Calculations on GeN4SnZn2 in Pc, no. 7 (-1% (010) biaxial strain) with GGA-PBE yield a length of lattice vector a of 5.345 Å, a unit cell dimension b of 6.721 Å, a c of 5.642 Å, a volumetric mass density of 6.195 g/cc, a nearest-neighbor distance averaged over all atoms of 1.961 Å and a minimum first-shell distance around Zn of 2.025 Å.
With r²SCAN+rVV10, we obtain for Na6Sb2Zn in C2/m, no. 12 a calculated VBM–CBM gap of 0.00 eV.
With LDA, we obtain for HfN3TaV in P3m1, no. 156 a mean atomic volume of 9.9 Å^3/atom.
Calculations on Al2FeLa3O9 in P4/mmm, no. 123 (+1% (110) biaxial strain) with GGA-PBEsol yield a net spin moment of 0.16 μB/atom.
With mBJ, we obtain for Al3N2P in Imm2, no. 44 an electron effective mass m* of 0.35 m0.
With rev-vdW-DF2, we obtain for a sheet of ordered Sn0.5Ge0.5O an electron affinity of 4.04 eV.
In the lab, Te2Ti (P-3m1) shows a band gap of 0 eV (metallic, no gap). With PBE+SOC, we obtain for 1T-Te2Ti in P-3m1, no. 164 a calculated VBM–CBM gap of 0.00 eV.
With GGA-PBEsol, we obtain for CoCrFe2 in I4/mmm, no. 139 (remark: doubtful) a near-Fermi-level density of states (DOS, window half-width ≈ 0.2 eV) of 1.294 states/eV per atom, an average Fermi velocity of 2.347 10⁵ m/s, a spin polarization near EF of 5.56 %, a max. atomic spin moment ms of 1.287 μB, a direction-averaged ωp of 5.123 eV and a ħω_p,ab of 5.120 eV.
With PBE+U, we obtain for Cs2F6FeRb in Fm-3m, no. 225 a length of lattice vector a of 9.384 Å.
With GGA-PBEsol, we obtain for BaBiHg in P6_3/mmc, no. 194 (at a pressure of 1 GPa) a mean atomic volume of 32.8 Å^3/atom.
With LDA, we obtain for Ag2FeGaTe4 in I-4, no. 82 a mean atomic volume of 27.4 Å^3/atom.
With r²SCAN, we obtain for Ti2CS2 in I4/mmm (on the lattice of Hf2CS2) (remark: doubtful) a near-Fermi-level density of states (DOS, window half-width ≈ 0.2 eV) of 0.278 states/eV per atom.
Calculations on O8Sc2TaV in I-4, no. 82 with PET-MAD-S 1.6 (machine-learned potential) (remark: without LO-TO splitting) yield a highest phonon wavenumber at q = 0 (without LO–TO splitting) of 796 cm^-1.
Measurements on MoS2 (P63/mmc) find an electron mass of 0.85 m_e (approximate, electron-doped surface layer, density of order 1e13 cm-2, ARPES). With r²SCAN+rVV10, we obtain for 3R-MoS2 in R3m (+1.6% uniaxial strain along [11-20]) an electron effective mass m* of 0.64 m0.
With MACE-MPA-0 (machine-learned potential), we obtain for Al2GaIn3N6 in Cm, no. 8 a mean atomic volume of 13.3 Å^3/atom.
With PBEsol+D3(BJ), we obtain for AsGaInSb in P3m1, no. 156 a near-Fermi-level density of states (DOS, window half-width ≈ 0.2 eV) of 0.111 states/eV per atom.
Calculations on AlGa2N3 in P3m1, no. 156 (P3m1 chemical order, 33% hetero-pairs) with GGA-PBE yield a mean atomic volume of 11.4 Å^3/atom.
With r²SCAN, we obtain for Nb2MnSi6 in C222 (+3% biaxial strain in the (001) plane) a near-Fermi-level density of states (DOS, window half-width ≈ 0.2 eV) of 0.371 states/eV per atom, a spin polarization near EF of 0.79 % and a max. atomic spin moment ms of 2.536 μB.
Calculations on B2 RuZr (at a pressure of 5 GPa) with GGA-PBEsol (remark: without LO-TO splitting) yield a highest phonon wavenumber at q = 0 (without LO–TO splitting) of 202 cm^-1.
With GGA-PBE, we obtain for Ho2NiIn3 in P63/mmc a length of lattice vector a of 5.915 Å and a c of 8.870 Å.
Calculations on Co3Fe2Ni3 in Fmmm, no. 69 (-3% axial strain in the [010] direction) with GGA-PBEsol yield a net spin moment of 1.48 μB/atom.
Calculations on ordered Cs0.5Rb0.5Au in Fm-3m, no. 225 with rev-vdW-DF2 yield a Hill-averaged shear modulus GH of 8.35 GPa, an E_VRH of 21.09 GPa, a second-order elastic constant C11 of 23.34 GPa, a second-order elastic constant C12 of 10.56 GPa and a second-order elastic constant C44 of 9.99 GPa.
Calculations on MoN2Nb in P3m1, no. 156 (at a pressure of 10 GPa) with r²SCAN+rVV10 yield a near-Fermi-level density of states (DOS, window half-width ≈ 0.4 eV) of 0.541 states/eV per atom.
With GGA-PBE, we obtain for a sheet of SSeZr an orientationally averaged effective hole mass (harmonic average) of 0.191 m0 and an average in-plane Young's modulus of the sheet of 67.19 N/m.
With GGA-PBEsol, we obtain for H8In2Mg in P-3m1, no. 164 a calculated Eg^dir of 3.316 eV.
With revTPSS, we obtain for AgF2H in R-3m, no. 166 an electron effective mass m* of 0.56 m0.
With GGA-PBEsol, we obtain for LaNaO6Zr2 in Amm2, no. 38 a volumetric mass density of 5.261 g/cc, a nearest-neighbor distance averaged over all atoms of 2.126 Å, a length of lattice vector a of 8.283 Å, a unit cell dimension b of 5.752 Å, a c of 5.834 Å and a ⟨d⟩ from the Zr site to its 6 NNs of 2.074 Å.
Calculations on ordered InP0.5Sb0.5 in P4/mmm, no. 123 with WC yield a near-Fermi-level density of states (DOS, window half-width ≈ 0.2 eV) of 0.571 states/eV per atom and an average Fermi velocity of 7.562 10⁵ m/s.
With GGA-PBE, we obtain for BaHf2O6Pb in P4/mmm, no. 123 a formation enthalpy of -2.98 eV atom⁻¹.
With GFN1-xTB (tight binding), we obtain for 4H-CSi (-1.6% axial strain in the [0001] direction) an E(ε) − E(0) of 3.950 meV per atom and a uniaxial stress σ (positive in tension) of -7.028 GPa.
Calculations on Mg2GeZnO4 in Amm2 with GGA-PBEsol yield a calculated Eg^dir of 1.986 eV.
Calculations on AlHf2N3Ti2 in P-3m1, no. 164 (at a pressure of 16 GPa) with GGA-PBEsol yield a length of lattice vector a of 3.008 Å, a c of 23.42 Å, a volumetric mass density of 9.443 g/cc, a nearest-neighbor distance averaged over all atoms of 2.192 Å, a minimum first-shell distance around Ti of 2.044 Å and a longest center-to-vertex distance in the Ti coordination polyhedron of 2.110 Å.